DFT results

* tetragonal Ni2RuTi2Si5 (#107), 56% unlike-species pairs, I4mm ordering: SevenNet-l3i5 (machine-learned potential) (remark: doubtful: it relaxed to a cell whose proportions differ from the given one's by over 8%) mean atomic volume 13.0 Å^3/atom
* rocksalt GeS: DFT (LDA) mean atomic volume 18.5 Å^3/atom [measured: GeS (Pnma): volume = 20.48 Å³/atom (diffraction)]